First-principles data

compound	space group	system	method	remark	result	measured
trigonal MoReS₂Se₂	P3m1	-	r2SCAN+rVV10	-	DOS at the Fermi level 0.506 states/eV per atom	-
trigonal Hg₃S₂Se	P3̄m1	-	WC	doubtful	DOS at the Fermi level 0.450 states/eV per atom	-
tetragonal ZrPbS	P4/nmm	at p = 1 GPa	DFT-LDA	doubtful	DOS at the Fermi level 0.379 states/eV per atom	-
tetragonal CoNi₂Fe	P4/mmm	-	r²SCAN	-	DOS at the Fermi level 0.621 states/eV per atom; ⟨vF⟩ 3.988 10⁵ m/s; spin polarization around the Fermi energy -58.51 %; maximum atom-resolved spin moment 3.071 μB	-
NiAs-type AlAs	P6₃/mmc	at p = 4 GPa	GGA-PBEsol	-	DOS at the Fermi level 0.186 states/eV per atom	-
rhombohedral Ga₂PSb	R3m	-	GGA-PBEsol	-	DOS at the Fermi level 0.029 states/eV per atom	-
delta′-Ti2N	I41/amd	+3% biaxial strain in the (001) plane	optB88-vdW	-	DOS at the Fermi level 0.527 states/eV per atom	-
hexagonal MnS	P6₃/mmc	at p = 9 GPa	GGA-PBE	-	DOS at the Fermi level 0.241 states/eV per atom; maximum atom-resolved spin moment 2.908 μB	MnS (α, Fm-3m) at ambient pressure: ordered moment = 5 μB (for Mn, low temperature, neutron diffraction)
SrGa2	P6/mmm	-	GGA-PBEsol	-	DOS at the Fermi level 0.421 states/eV per atom; ⟨vF⟩ 5.868 10⁵ m/s	-
monoclinic NiPdSi₂	P2₁	at p = 12 GPa	GGA-PBE	-	DOS at the Fermi level 0.234 states/eV per atom	-
orthorhombic Hf₃CoNi₂P₃	Amm2	-	r²SCAN	-	DOS at the Fermi level 0.538 states/eV per atom	-
CoNi3Sn4	R3	-	GGA-PBEsol	-	DOS at the Fermi level 0.565 states/eV per atom	-
A15 V₃Ga	Pm3̄n	-	rSCAN	-	DOS at the Fermi level 1.951 states/eV per atom	-
trigonal YAl₂Si₂	P3̄m1	at p = 8 GPa	r²SCAN	-	DOS at the Fermi level 0.280 states/eV per atom	-
TiN	-	+2% uniaxial deformation along [001]	GGA-PBE	-	DOS at the Fermi level 0.419 states/eV per atom; ⟨vF⟩ 7.156 10⁵ m/s	-
orthorhombic Ni₂GeSi	Pmc2₁	-1.2% uniaxial deformation along [100]	RPBE	-	DOS at the Fermi level 0.297 states/eV per atom	-
cubic SiTi	Fm3̄m	biaxially strained by -0.5% in the (001) plane	GGA-PBE	-	DOS at the Fermi level 0.277 states/eV per atom; ⟨vF⟩ 3.179 10⁵ m/s; strain energy 1.066 meV per atom; direction-averaged in-plane stress σip (positive for tension) -1.473 GPa	-
tetragonal PdPtGe₂	P4mm	input geometry: Pmm2, No. 25	GGA-PBEsol	-	DOS at the Fermi level 0.157 states/eV per atom; ⟨vF⟩ 9.626 10⁵ m/s; total energy with respect to the P4mm structure 0.00 meV per atom	-
ZrTiH4	C2/m	-	RPBE	-	DOS at the Fermi level 0.301 states/eV per atom	-
monoclinic PdNi₃Ge₄	Pm	-	GGA-PBEsol	-	DOS at the Fermi level 0.275 states/eV per atom	-
cubic GeTe	Fm3̄m	same cell size and shape as MnTe	GGA-PBEsol	-	DOS at the Fermi level 0.143 states/eV per atom; arithmetic mean of the Voigt and Reuss shear moduli 49.22 GPa; Hill Young's modulus EH 127.7 GPa; elastic tensor component C11 294.6 GPa; elastic tensor component C12 9.59 GPa; elastic tensor component C44 19.49 GPa	unstrained GeTe (R3m): shear modulus = 23.4 GPa (ultrasonic pulse-echo time of flight), Young's modulus = 50.9 GPa (resonant ultrasound spectroscopy at room temperature)
monoclinic PdPtGeSi	Pm	at p = 2.5 GPa	GGA-PBE	-	DOS at the Fermi level 0.252 states/eV per atom	-
cubic K₂WCl₆	Fm3̄m	at p = 1 GPa	GGA-PBEsol	-	DOS at the Fermi level 1.119 states/eV per atom	-
TlP	-	freestanding sheet	GGA-PBEsol	-	DOS at the Fermi level 0.431 states/eV per atom	-
MgHfAgTl	F-43m	-	r²SCAN	-	DOS at the Fermi level 0.334 states/eV per atom; ⟨vF⟩ 5.643 10⁵ m/s	-
tetragonal MnCoNi₆	P4/mmm	biaxially strained by -0.8% in the (001) plane	optB88-vdW	-	DOS at the Fermi level 1.242 states/eV per atom; spin polarization around the Fermi energy -61.60 %; maximum atom-resolved spin moment 3.209 μB	-
cubic YB₆	Pm3̄m	-	PBEsol+SOC	-	DOS at the Fermi level 0.121 states/eV per atom	-
trigonal FeMoPBi	P3m1	+2.25% [0001]/[11̄00] shear strain	DFT-LDA	-	DOS at the Fermi level 0.648 states/eV per atom; ⟨vF⟩ 2.366 10⁵ m/s; maximum atom-resolved spin moment 0.000 μB	-
MgTi2S2Se2	C2/m	-	r2SCAN+rVV10	-	DOS at the Fermi level 0.612 states/eV per atom	-
hexagonal NbMo₃N₄	P6̄m2	-	GGA-PBEsol	-	DOS at the Fermi level 0.326 states/eV per atom; arithmetic mean of the Voigt and Reuss shear moduli 235.1 GPa; Hill Young's modulus EH 581.7 GPa; elastic tensor component C11 629.5 GPa; elastic tensor component C12 204.2 GPa; elastic tensor component C13 222.7 GPa	-
PdPbBi	I4mm	-	LDA (VWN)	-	DOS at the Fermi level 0.421 states/eV per atom; ⟨vF⟩ 8.629 10⁵ m/s	-
rhombohedral ZnSiPSb	R3m	same cell size and shape as ZnSiPBi	PBEsol+D3(BJ)	-	DOS at the Fermi level 0.520 states/eV per atom; ⟨vF⟩ 4.488 10⁵ m/s	-